DFT results

Q: What does DFT-PBEsol give for WMoC in I-4m2 (under uniaxial strain of -1.6% in the [110] direction)?
A: The density of states N(E) averaged over approximately E_F ± 0.2 eV is 0.412 states/eV per atom, the strain energy is 4.629 meV atom⁻¹ and the axial stress under uniaxial loading (tensile positive) is -7.566 GPa.

Task: estimate the DFT-PBEsol result for SrCoNO2 in P4/mmm (+2.4% strain along the [110] axis, no transverse cell relaxation).
Answer: net spin moment 0.08 μB per atom

Task: estimate the PBE0 result for RbScF4 in P4/mbm.
Answer: computed bandgap energy 9.30 eV

Task: estimate the DFT-r2SCAN result for VMoN2 in P-6m2 (at the lattice parameters of TiMoN2).
Answer: density of states N(E) averaged over approximately E_F ± 0.2 eV 0.513 states/eV per atom and mean carrier speed at the Fermi energy 3.951 10⁵ m/s

Q: What does PBEsol0 give for a two-dimensional crystal of tin disulfide (+1% uniaxial strain along the shortest lattice vector)?
A: The computed bandgap energy is 3.01 eV.

Task: estimate the DFT-PBE result for boron phosphide in F-43m (at the lattice parameters of BAs).
Answer: computed smallest valence-to-conduction band gap at the same k-point 3.188 eV
Experimentally, BP (F-43m) has a smallest direct gap of 4.25 eV (film, photo- and electroreflectance).

Task: estimate the DFT-PBEsol result for HfZrN2 in P-6m2.
Answer: cell parameter a 3.144 angstrom, cell parameter along the c axis 5.414 angstrom, calculated density 10.67 g/cm³ and average nearest-neighbor distance ⟨d_NN⟩ 2.261 angstrom

Task: estimate the DFT-PBEsol result for a sheet of TaSSe.
Answer: computed bandgap energy 0.00 eV

Task: estimate the DFT-r2SCAN result for In2Ga2SeTe3 in Pmm2.
Answer: computed bandgap energy 0.00 eV

Q: What does DFT-PBE give for Mg6ZnO7 in R-3m?
A: The m_e* is 0.42 m₀.

Q: What does PET-OMat-S (machine-learned potential) give for TaNbN2 in Pmm2 (under biaxial strain of +3% in the (001) plane, other dimensions fixed)?
A: The strain energy is 47.80 meV atom⁻¹ and the average in-plane stress (σ_xx + σ_yy)/2 (tensile > 0) is 21.50 GPa.

Task: estimate the DFT-PBE result for hexagonal lanthanum chloride (biaxial ε_∥ = +1.2%, (0001) plane).
Answer: cell parameter a 7.684 angstrom, cell parameter along the c axis 4.328 angstrom, calculated density 3.681 g/cm³, average nearest-neighbor distance ⟨d_NN⟩ 2.947 angstrom, shortest Cl–neighbor distance in the first coordination shell 2.947 angstrom and maximum first-shell Cl–neighbour separation r_max 3.500 angstrom
Measurements on unstrained LaCl3 (P63/m) find a density of 3.86 g/cm³ (single crystal). Measurements on unstrained LaCl3 (hexagonal, P63/m) find a = 7.483, c = 4.364 Å.